Computed values

formula	symmetry	observed	theory	result
monoclinic Ca4Ni2RhC5	C2/m	-	DFT (r2SCAN)	width of the hyperbolic frequency range 0.19 eV; average interband ε₂ between 800 and 2500 nm 9.0
orthorhombic PtSn2	Pnnm	PtSn2 (Fm-3m): volume 22.25 Å³/atom (diffraction)	DFT (r2SCAN)	volume per atom 23.6 A^3/atom
tetragonal TiRh5Al4	P4/mmm	-	DFT (r2SCAN)	unscreened Drude plasma frequency ħω_p 4.15 eV; lowest unscreened intraband plasma energy over electric-field directions 4.02 eV; lowest plasmon excitation energy 19.59 eV; opaque-surface solar absorptance α_sol 45 %; luminous transmittance T_lum for a 10 nm thin film 28 %; width of the hyperbolic frequency range 0.00 eV
InNb6Te3Se5	P-6	-	DFT (r2SCAN)	ε′(633 nm) 13; imaginary part of the relative permittivity at 633 nm 16
orthorhombic Sr2BN2H	Pnma	-	DFT (r2SCAN)	conduction-band effective mass 1.30 m₀
tetragonal Ba8As5I	I-4	-	r2SCAN+rVV10	E_form -1.50 eV atom⁻¹
Ba5Sn4	C2/m	-	DFT (r2SCAN)	ε′(633 nm) 6.1; imaginary part of the relative permittivity at 633 nm 14
Ca2PaH8	Immm	-	DFT (r2SCAN)	Js 0.10 T; spin polarisation at the Fermi level 92 %
BaCrV2O8	P-3m1	-	hybrid DFT (HSE06)	computed smallest direct gap 2.35 eV
tetragonal Ti3Ir2Pt	P4/mmm	-	DFT (r2SCAN)	Ti 3d PDOS per atom integrated over occupied states 2.8; band center ε_3d − EF of occupied Ti states -2.59 eV; Ir 5d PDOS per atom integrated over occupied states 7.9; band center ε_5d − EF of occupied Ir states -3.65 eV; Pt 5d PDOS per atom integrated over occupied states 8.9; band center ε_5d − EF of occupied Pt states -4.15 eV
orthorhombic Na3BaSr2Bi3	Amm2	-	r2SCAN+rVV10	average QTAIM atomic volume of Na 10.9 Å³; average QTAIM atomic volume of Ba 32.2 Å³; average QTAIM atomic volume of Sr 23.8 Å³; average QTAIM atomic volume of Bi 64.8 Å³
tetragonal TlAg2GaS4	I-4	-	r2SCAN + spin-orbit coupling	magnitude of the valence-band spin splitting 16 meV; spin-splitting parameter α of the valence band 0.20 eV Å; conduction-band spin splitting 0.00 meV; spin-splitting coefficient αCB 0.12 eV Å